First-principles data

| Crystal | Space group | System | experiment | Functional | Remark | Cell volume per atom [Å3/atom] |
|---|---|---|---|---|---|---|
| Ge2SSeTe2 | P3m1 | - | - | r2SCAN+D3(BJ) | - | 24.5 |
| HfPtPdCu | I4̄m2, No. 119 | +1.6% equibiaxial strain in (001) | - | r²SCAN | - | 15.6 |
| MgRh₅ | R32, No. 155 | - | - | LDA | - | 13.5 |
| CuHg₂GaTeS₃ | Cm, No. 8 | - | - | optPBE-vdW | - | 25.4 |
| HfTiSi | I4/mmm, No. 139 | - | - | r²SCAN | - | 17.1 |
| Mg₄SnSe₂Te₃ | R3m, No. 160 | +2% equibiaxial strain in (0001) | - | PBEsol | - | 25.3 |
| SnPb₃O₄ | I4mm, No. 107 | - | - | MACE-MPA-0 (machine-learned potential) | - | 22.0 |
| MnPt₈ | I4/mmm, No. 139 | - | - | HISS | doubtful | 15.1 |
| TiNb2Al9 | Fmmm | - | - | PBEsol | - | 15.6 |
| 10H-SiC | P3m1 | +0.5% uniaxial strain along [0001] | unstrained SiC (P3m1): volume = 10.34 Å³/atom (diffraction) | r²SCAN | - | 10.4 |
| BaSF | C2/m, No. 12 | - | volume = 22.68 Å³/atom (293 K, diffraction) | SOGGA | - | 21.6 |
| Ga₅N₃As₂ | R3m, No. 160 | +2% equibiaxial strain in (101̄0) | - | CHGNet 0.3.0 (machine-learned potential) | - | 15.7 |
| spinel MgV₂O₄ | Fd3̄m, No. 227 | uniaxial strain ∥ [001]: -0.8% | unstrained MgV2O4 (Fd-3m): volume = 10.66 Å³/atom (diffraction) | SevenNet-0 (machine-learned potential) | not the ground state | 11.2 |
| In₂C₃N₆ | C2/m, No. 12 | uniaxial strain ∥ [100]: +3% | - | HSE06 | - | 11.8 |
| ZnHgSeTe | P3m1, No. 156 | - | - | PET-OMAD-S (machine-learned potential) | - | 28.3 |
| Ge₃As₄ | P4̄3m, No. 215 | - | - | rev-vdW-DF2 | - | 24.1 |